Simulation summary

crystal, space group, case, theory, computed band gap [eV], measured
HfAsP, P4/nmm, "(100) surface, 14.3 Å film", HISS, 0.00, -
Pb2CdSeTe2(100) slab, "Imm2, no. 44", slab thickness = 8.7 Å, HSE06, 0.98, -
BaScCuSe3, "Cmcm, no. 63", -, HSE06, 1.49, -
InGaSe2, "P3m1, no. 156", -, vdW-DF-cx, 0.35, -
PdNi4, -, "(100) film, about 7 Å thick ({211} on the underlying cubic axes), with Fe for the outermost Ni", PBEsol+DMFT, 0.00, -
Hf2Rh6C, Fm-3m, "(111) surface, 13.7 Å film", HSE12, 0.00, -
Ag2AlGaCl2Br6, "P1, no. 1", -, HSEsol, 4.33, -
monoclinic WP2, -, -, r2SCAN, 0.00, "WP2 (Cmc21): band gap 0 eV (a metal, no gap)"
Ga3AlNAs3, "Pmm2, no. 25", -, PBEsol, 0.00, -
TiRu3Al2, -, "(010)-oriented film, ~13 Å thick ({110} of the parent cubic lattice), outermost Al replaced by Ag", LDA, 0.00, -
Y3PtZn2(11-20) slab, "P-3m1, no. 164", slab thickness = 9.8 Å, PBEsol, 0.00, -
In4B4P2Sb3As3, "Fmm2, no. 42", -, HSEsol, 0.00, -
In6Ga4As5P3Sb2, "Cm, no. 8", -, LDA, 0.00, -
HfRu2Ge(110) slab, "Fm-3m, no. 225", slab thickness = 4.4 Å, HSE06, 0.00, -
TiNbSe, "P4/nmm, no. 129", -, HSE06+D3(BJ), 0.00, -
Al2SiTe, "I-42d, no. 122", -, MS2, 1.34, -
V7Ir, "Im-3m, no. 229", -, HISS, 0.00, -
LaNiGa(11-20) slab, "P63/mmc, no. 194", slab thickness = 6.4 Å, HSEsol, 0.00, -
Rb2MgHF3, Immm, "(100) surface, 8.1 Å film", LDA, 3.64, -
MnNi3, "P63/mmc, no. 194", -, rev-vdW-DF2, 0.00, "MnNi3 (ordered fcc, Pm-3m): band gap 0 eV (metallic, no gap)"
Ba2In2Bi2P(010) slab, "C2/m, no. 12", slab thickness = 6.5 Å, r2SCAN, 0.00, -
Hf3Zr3AuSb2, P-62m, "(10-10) surface, 6.7 Å film", HSE06, 0.00, -
Nb2RuCo3, P63/mmc, "(10-10) surface, 8.2 Å film", HSE06, 0.00, -
AcOH(10-10) slab, "R-3m, no. 166", slab thickness = 7.2 Å, HISS, 3.80, -